Computed values

Within PBEsol, rhombohedral LuMgPO in R-3m is found to have a bulk modulus K of 95 GPa. Within r²SCAN+D3(BJ), rhombohedral HfSn2S3Se3 in R3 is found to have a ΔEf of -0.86 eV per atom. rhombohedral NaSbTe2 in R-3m was studied in r²SCANh, where its computed electronic band gap equals 1.35 eV. In the lab, NaSbTe2 (alloy, Fm-3m) shows a band gap of 0.47 eV. Within HSE06, tetragonal magnesium selenide in P42/mnm (P = 1.5 GPa) is found to have an average volume per atom of 26.5 Å3/atom. Cd6SeTe5 in R3 was studied in r2SCAN (remark: doubtful), where its static dielectric constant equals 10.4. Within PET-OMat-S (machine-learned potential), CoAuSn4 in P4/mmm is found to have an elastic constant C44 of 12.45 GPa, a Voigt-Reuss-Hill Poisson ratio ν_VRH of 0.376, a polycrystalline P-wave velocity of 3.239 km/s, a S-wave velocity of the polycrystalline material of 1.443 km/s and a Debye temperature (elastic) of 170.8 K. tetragonal Al3BN2P2 in P-4m2 was studied in r2SCAN, where its Debye temperature (elastic) equals 840.0 K. Within optB88-vdW, SrIrRh in Imma is found to have a DOS within ~0.2 eV of EF of 1.028 states/eV per atom.